Task: estimate the r²SCAN result for Zr6Sn2Si [P-62m].
Answer: volume per atom 21.9 A^3/atom

Q: What does PBE give for Na4(N3)I3 [P-3m1, No. 164]?
A: The volume per atom is 33.6 A^3/atom.

Q: What does r2SCAN+rVV10 give for CdTeO4 [I4_1md, No. 109]?
A: The volume per atom is 12.7 A^3/atom.

Task: estimate the r2SCAN+rVV10 result for Cs2Sn3Se7 (cesium tin selenide) [C2, No. 5].
Answer: volume per atom 33.9 A^3/atom

Q: What does r2SCAN+rVV10 give for NaBeN (sodium beryllium nitride) [Pnma, No. 62]?
A: The volume per atom is 11.7 A^3/atom.

Q: What does r²SCAN give for LiInSn2 [P212121]?
A: The volume per atom is 29.4 A^3/atom.

Q: What does PBEsol give for MgNiSi2 (magnesium nickel silicide) [Cmcm, No. 63]?
A: The volume per atom is 13.8 A^3/atom.

Task: estimate the r²SCAN result for the Nb-Ru compound Nb2Ru [I4/mmm, No. 139].
Answer: volume per atom 16.5 A^3/atom

Task: estimate the r2SCAN+U result for VO (vanadium oxide) [Pbcm, No. 57].
Answer: volume per atom 10.0 A^3/atom
When VO (Fm-3m) is measured, the volume is 8.57 Å³/atom (diffraction).

Q: What does r²SCAN give for NaNbN2 (sodium niobium nitride) [I4_1/amd, No. 141]?
A: The volume per atom is 11.1 A^3/atom.

Q: What does r²SCAN give for the Hf-W-Co compound Hf3WCo2 [P4/mmm, No. 123]?
A: The volume per atom is 16.8 A^3/atom.

Task: estimate the r²SCAN result for Ba2BiH (barium bismuth hydride) [R-3m, No. 166].
Answer: volume per atom 35.2 A^3/atom

Q: What does r²SCAN give for Li2BaSrH6 [P4/mmm]?
A: The volume per atom is 11.9 A^3/atom.

Q: What does HSEsol give for Cs2LaBr5 (cesium lanthanum bromide) [Pnma, No. 62]?
A: The volume per atom is 37.8 A^3/atom.

Task: estimate the PBEsol result for KW2O6 (potassium tungsten oxide) [P4/mmm, No. 123].
Answer: volume per atom 12.8 A^3/atom

Task: estimate the r2SCAN+rVV10 result for CaBr4 (calcium bromide) [R-3m, No. 166].
Answer: volume per atom 36.9 A^3/atom